[r2SCAN meta-GGA] Pd3Pt4Si [I4/mmm, #139]: lattice constant a = 3.947 Å, lattice constant c = 15.11 Å, density = 15.91 g/cm³, mean distance to the nearest neighbour = 2.689 Å, shortest distance from Pt to its first shell of neighbours = 2.657 Å, longest distance from Pt to its first shell of neighbours = 2.831 Å
[TPSS] Zn6NbHf [P4/mmm, #123]: formation energy = -0.19 eV per atom
[LAK] L12 Fe3Ge, +0.8% isotropic strain within the (001) plane: density of states within about 0.2 eV of the Fermi level = 0.342 states/eV per atom, mean Fermi velocity = 6.151 10⁵ m/s, spin polarisation near the Fermi level = -2.07 %, largest spin moment on one atom = 2.814 μB; vs expt.: unstrained Fe3Ge (Pm-3m): ordered moment = 2.2 μB (for Fe, magnetization and Mossbauer spectroscopy)
[r2SCAN meta-GGA] Mn2Ru4Al3In3 [I4/mmm], on the lattice of Mn2Fe4Al3In3 (remark: doubtful: two programs disagree under PBEsol): magnetic moment = 0.73 μB per atom